DFT results

FeOCl-type zirconium nitride iodide by r2SCAN+rVV10 -> static εr 15.5
Mg3 P8 Si6 in P4₃32, cubic by r2SCAN+rVV10 -> static εr 10.9
B3 La1 N4 in P6̄m2, hexagonal by r2SCAN -> static εr 10.7
F4 I1 Tl1 in I4/mcm, tetragonal by HSE06 -> static εr 13.4
reedmergnerite (NaSi₃BO₈) by r2SCAN -> static εr 5.7
C3 Ga2 N6 in R3̄c, rhombohedral by r2SCAN -> static εr 11.8
HZO in P1̄, triclinic by r2SCAN -> static εr 18.8 [measured: Hf0.5Zr0.5O2 (orthorhombic Pca2_1 (ferroelectric), Pca21): static permittivity = 32 (film, 10 nm, 300 K, capacitance-electric field measurement)]
In1 S2 Sb1 in Pc, monoclinic by r2SCAN -> static εr 29.3
Bi1 F1 O3 Te1 in P2₁, monoclinic by r2SCAN+D4 -> static εr 27.6
Bi1 Li1 Se2 in Fd3̄m, cubic by r2SCAN+rVV10 -> static εr 80.2
β-GaAlO₃ by r2SCAN -> static εr 9.6
moëloite (Pb₆Sb₆S₁₇) by r2SCAN -> static εr 53.3
K1 O4 V1 Zn1 in I4̄, tetragonal by r2SCAN -> static εr 7.1
o'-P2O5 in Pnma by r2SCAN -> static εr 5.5
Hg2 S4 Sn1 in I4̄, tetragonal by r2SCAN -> static εr 15.6
yttrium oxybromide in P4/nmm, tetragonal by r2SCAN -> static εr 12.6
B1 K1 Mg1 O3 in C2/m, monoclinic by r2SCAN+rVV10 -> static εr 5.4
Mo1 O6 Rb1 V1 in P1, triclinic by r2SCAN -> static εr 28.1
Cs2 Hf1 O3 in Cmcm, orthorhombic by r2SCAN -> static εr 12.5
Na3PaTe4 in Cmmm by r2SCAN+rVV10 -> static εr 13.2
Au1 Cs1 O2 in Cmcm, orthorhombic by HSE06 -> static εr 6.7
C1 N4 Th2 in Immm, orthorhombic by r2SCAN -> static εr 14.1
Rb2 Te5 in C2/m, monoclinic by r2SCAN+rVV10 -> static εr 19.9
O4 Pm1 Ta1 in P2₁/c, monoclinic by r2SCAN -> static εr 36.0